According to GGA-PBE, Sn₂CGe [No. 156] has a mean atomic volume of 22.6 Å³/atom.
At the r²SCAN+D3(BJ) level, SiSn [No. 186] shows a mean atomic volume of 26.9 Å³/atom.
According to EAM (force field), TiW2 [P-3m1] has a mean atomic volume of 16.6 Å³/atom.
At the GGA-PBEsol level, BeGeAsP [No. 24] shows a mean atomic volume of 18.5 Å³/atom.
At the GGA-PBE level, silica [No. 33] shows a mean atomic volume of 15.5 Å³/atom. Experiment gives SiO2 (P3221) a volume of 12.55 Å³/atom (diffraction).
According to GGA-PBEsol, HfSnSi₂O₈ [No. 119] has a mean atomic volume of 10.7 Å³/atom.
At the PBE+D3(BJ) level, tungsten triselenide [No. 130] shows a mean atomic volume of 27.9 Å³/atom.
According to r²SCAN, SnSi₂ [No. 8] has a mean atomic volume of 24.7 Å³/atom.
According to PET-MAD-S 1.6+D3(BJ) (machine-learned potential), Sn₂NBr [No. 31] has a mean atomic volume of 22.6 Å³/atom.
At the r²SCAN+D3(BJ) level, Zr₃TiSe₈ [No. 25] shows a mean atomic volume of 26.0 Å³/atom.
According to MEAM (force field), MnFe3 [R-3m] has a mean atomic volume of 11.9 Å³/atom.
At the GGA-PBE level, AgAl [No. 187] shows a mean atomic volume of 16.9 Å³/atom. Experiment gives AgAl (R-3m) a volume of 17.18 Å³/atom (diffraction).
According to PET-MAD-S 1.6 (machine-learned potential), In3Al2P5 [R3m] has a mean atomic volume of 23.6 Å³/atom.
At the DFT-LDA level, MgCdZn2O4 [Pm] shows a mean atomic volume of 12.4 Å³/atom.
At the GGA-PBEsol level, Bi2Se3 [Pnma] shows a mean atomic volume of 27.4 Å³/atom. Measurements on Bi2Se3 (Pnma) find a volume of 28.11 Å³/atom (diffraction).
According to PET-OMAD-S (machine-learned potential), AgAl₃ [No. 12] has a mean atomic volume of 16.2 Å³/atom.
According to PET-MAD-S 1.6+D3(BJ) (machine-learned potential), CuAu-ordered InGaSb₂ has a mean atomic volume of 31.4 Å³/atom.
According to PET-MAD-S 1.6 (machine-learned potential), gallium phosphide has a mean atomic volume of 20.2 Å³/atom. When it is measured, the volume is 20.24 Å³/atom (diffraction).
According to MACE-MPA-0 (machine-learned potential), SiGe₃ [No. 115] has a mean atomic volume of 22.4 Å³/atom.
At the PBE+D3(BJ) level, Al₃BN₄ [No. 8] shows a mean atomic volume of 9.3 Å³/atom.
At the MACE-MPA-0 (machine-learned potential) level, Hf₃GeSi₄O₁₆ [No. 1] shows a mean atomic volume of 17.7 Å³/atom.
According to GGA-PBE, LuGe₂NbO₈ [No. 119] has a mean atomic volume of 12.0 Å³/atom.
According to Stillinger-Weber (force field), Zn₅S₄Te [No. 119] has a mean atomic volume of 21.7 Å³/atom.
According to PBE+D3(BJ), 2H-tantalum disulfide has a mean atomic volume of 18.4 Å³/atom. Experimentally, TaS2 (P63/mmc) has a volume of 19.18 Å³/atom (diffraction).